Simulation summary

Ba2CaSi4B2O14 (space group I-42m) was studied in diffusion Monte Carlo on cohesion (with LDA's fixed nodes, against r2SCAN), where its diffusion Monte Carlo correction to the cohesive energy equals 0.03 eV/atom.
Within r2SCAN, the ordered ZnSe₀.₅S₀.₅(112) surface (space group P4̄m2) is found to have a surface energy σ of 0.47 J/m².
Within r2SCAN, the (111) surface of Co2NbGa (space group Fm-3m) is found to have a surface energy σ of 2.74 J/m².
YTeBr (space group Pmmn) was studied in r2SCAN+rVV10, where its density ρ equals 4.74 g/cm3, its formation energy ΔEcp relative to the most competing phases equals 17 meV atom⁻¹ and its energy of cohesion equals 4.64 eV/atom.
FeMnP₂ (space group Pmc2₁) was studied in r2SCAN, where its net magnetic moment μ equals 0.00 μB per atom.
Within r2SCAN+U, MoNiLaCaO₆ (space group Pc) is found to have an atomic volume of 12.1 A^3/atom.
In the lab, Mo6SnSe8 (R-3) shows a band gap of 0 eV (PbMo6S8 type, a metal, no gap). Mo₆SnSe₈ (space group R3̄) was studied in PBEsol+DMFT at 600 K with a fixed double counting, paramagnetic, where its DMFT gap in the paramagnetic phase equals 0.0 eV, its DMFT mass renormalization equals 1.11, its γ per formula unit (DMFT) equals 16.2 mJ/(mol K²), its largest DMFT instantaneous local moment m_inst along the spin quantisation axis equals 1.72 μB and its largest long-lived local moment of the paramagnet along a single axis from dynamical mean-field theory equals 0.10 μB.
SnSr₃Cl₈ (space group Pm) was studied in TASK, where its theoretical offset of the lowest direct gap above the band gap from the TASK meta-GGA equals 0.12 eV.
Sn₂In₂CuAgS₈ (space group Imm2) was studied in HSE06 with spin-orbit coupling, where its offset of the lowest direct bandgap above the fundamental bandgap (HSE06 hybrid functional with spin–orbit interaction) equals 0.13 eV and its SOC-induced band gap narrowing (HSE06) equals 0.00 eV.
Experiment gives SrTe3O8 (P42/m) a volume of 13.15 Å³/atom (295 K, diffraction). Within r2SCAN, SrTe₃O₈ (space group P4₂/m) is found to have an atomic volume of 13.3 A^3/atom.
Within the RPA on the spins' coupling (on r2SCAN+U's orbitals), CrBrCl₂ (space group C2/m) (remark: too small to rank the orders) is found to have an energy of antiparallel relative to parallel spins in the random phase approximation of 0.0 meV per magnetic atom.
Within r2SCAN, the Ru₄V₃Si(022̄1) surface (space group R3̄m) is found to have a surface energy σ of 2.70 J/m².
Be₃Zr (space group Pmmn) was studied in the RPA on formation and cohesion (on r2SCAN's orbitals), where its cohesive energy E_coh from ACFDT-RPA equals 4.07 eV/atom.
Hf3SnO8 (space group P2) was studied in G0W0 with the Bethe-Salpeter equation (from r2SCAN), where its energy of the lowest-lying direct excitonic state at the G₀W₀+BSE level equals 5.58 eV and its theoretical exciton binding energy included in the optical gap equals 0.61 eV.
Within PBEsol+U+V (each end's U and V by linear response), LiV(HPO4)2 (space group P21212) is found to have an average potential vs. Li metal for complete Li removal, calculated with PBEsol+U+V of 4.66 V.
MnCu₄Se₄ (space group I4̄2m) was studied in r2SCAN, where its maximum local magnetic moment equals 3.76 μB, its net magnetization equals 0.21 T, its absolute value of the spin polarization at EF equals 51 % and its energy advantage of parallel spin alignment over the best alternative arrangement equals 21 meV per magnetic atom.
LiGe3SbTe5 (space group R3m) was studied in r2SCAN, where its bulk elastic modulus equals 32 GPa.
Experiment gives PbS (phase not stated) a band gap of 0.4 eV (195 K). Within HSE06, PbS (space group Cmcm) is found to have a theoretical band-gap energy of 1.62 eV.
Within r2SCAN+rVV10, Mn2AlCr3Se8 (space group R-3m) is found to have a density ρ of 5.12 g/cm3, a formation energy ΔEcp relative to the most competing phases of 3 meV atom⁻¹ and an energy of cohesion of 4.02 eV/atom.
AlBeNa₃Si₂O₈ (space group P2₁2₁2) was studied in HSE06, where its theoretical minimum vertical gap between the valence and conduction bands equals 6.22 eV.
In the lab, CuGeO3 (Pmma) shows a density of 5.1 g/cm³ (300 K). CuGeO₃ (space group P2₁/c) was studied in r2SCAN+U, where its density ρ equals 5.98 g/cm3 and its formation energy ΔEcp relative to the most competing phases equals 61 meV atom⁻¹.
ZrBa₆O₈ (space group Fm3̄m) was studied in r2SCAN, where its net magnetic moment μ equals 0.00 μB per atom.
the CaLiSb(001) surface (space group Pnma) was studied in r2SCAN+rVV10, where its surface energy σ equals 0.84 J/m².
ordered MgSe₀.₂S₀.₈ (space group C2/m) was studied in r2SCAN, where its bulk elastic modulus equals 76 GPa.